First-principles data

Crystal & Symmetry & Case & observed & Functional & Remark & Result \\
\hline
TiAgF₆ & P-1 & +1.5% biaxial strain in the (001) plane, other dimensions held & - & DFT-HSE06 & - & largest atomic spin magnetic moment 0.713 Bohr magnetons \\
ZnCrF₆ & R-3 & - & - & mBJ & - & largest atomic spin magnetic moment 1.601 Bohr magnetons \\
CuNiGe₃O₈ & Cm & -2.25% biaxial strain in the (100) plane & - & BEEF-vdW & - & largest atomic spin magnetic moment 1.601 Bohr magnetons; energy difference ΔE with respect to the unstrained lattice 12.92 meV per atom; mean in-plane stress σ∥ (positive = tensile) -8.567 GPa \\
Cs₂MoOF₅ & I4mm & -3.6% biaxial strain in the (001) plane, other dimensions held & - & PBEsol0 & - & largest atomic spin magnetic moment 0.522 Bohr magnetons; energy difference ΔE with respect to the unstrained lattice 6.632 meV per atom; mean in-plane stress σ∥ (positive = tensile) -1.574 GPa \\
NaMoAl₂F₆ & Fm-3m & - & - & DFT-PBEsol & - & largest atomic spin magnetic moment 1.856 Bohr magnetons \\
Na₂NiBr₅ & I4mm & - & - & PBE0 & - & largest atomic spin magnetic moment 1.078 Bohr magnetons \\
Sr₂MnSnO₆ & I4/m & -1.2% biaxial strain in the (001) plane & - & DFT-PBEsol & - & largest atomic spin magnetic moment 2.482 Bohr magnetons; energy difference ΔE with respect to the unstrained lattice 3.363 meV per atom; mean in-plane stress σ∥ (positive = tensile) -3.809 GPa \\
ScNiBi & F-43m & on the lattice of YNiBi & - & WC & - & largest atomic spin magnetic moment 0.000 Bohr magnetons \\
NiAu2F8 & C2/m & - & - & LDA+U+SOC & - & largest atomic spin magnetic moment 1.792 Bohr magnetons; maximum absolute local orbital moment 0.261 Bohr magnetons \\
Ba₂SnMnO₆ & Fm-3m & - & - & PBEsol+U & not the ground state & largest atomic spin magnetic moment 3.103 Bohr magnetons \\
Ba₂LaRuO₆ & P-1 & - & ordered moment = 1.96 μB (powder, for Ru, neutron diffraction) & vdW-DF-C09 & not the ground state & largest atomic spin magnetic moment 1.863 Bohr magnetons \\
CuGeF₆ & P-1 & -0.5% biaxial strain in the (001) plane & - & DFT-PBEsol & - & largest atomic spin magnetic moment 0.749 Bohr magnetons; energy difference ΔE with respect to the unstrained lattice 0.075 meV per atom; mean in-plane stress σ∥ (positive = tensile) -0.200 GPa \\